First-principles data

r²SCAN gives a (001) film of Mg2Pd2Ga3 (about 12 Å thick (on the ordered crystal's own axes), with Al for the outermost Ga) a density of electronic states g(E) within roughly 0.2 eV on either side of the Fermi level of 0.323 states/eV per atom.

MS-PBEl gives AuZr (#129) a density of electronic states g(E) within roughly 0.2 eV on either side of the Fermi level of 0.526 states/eV per atom and a Fermi-surface average of vF of 4.979 10⁵ m/s.

vdW-DF-cx gives CaCo2As2 (I4/mmm) a density of electronic states g(E) within roughly 0.2 eV on either side of the Fermi level of 0.578 states/eV per atom, a spin polarization ratio near the Fermi energy of 23.03 % and a largest atomic spin magnetic moment of 0.591 μ_B. In the lab, it shows an ordered moment of 0.37 μB (for Co, 10 K, saturation magnetisation).

GGA-PBEsol gives Mg2RhSr(11-20) (#160) (6.9-Å-thick slab) a density of electronic states g(E) within roughly 0.2 eV on either side of the Fermi level of 0.622 states/eV per atom.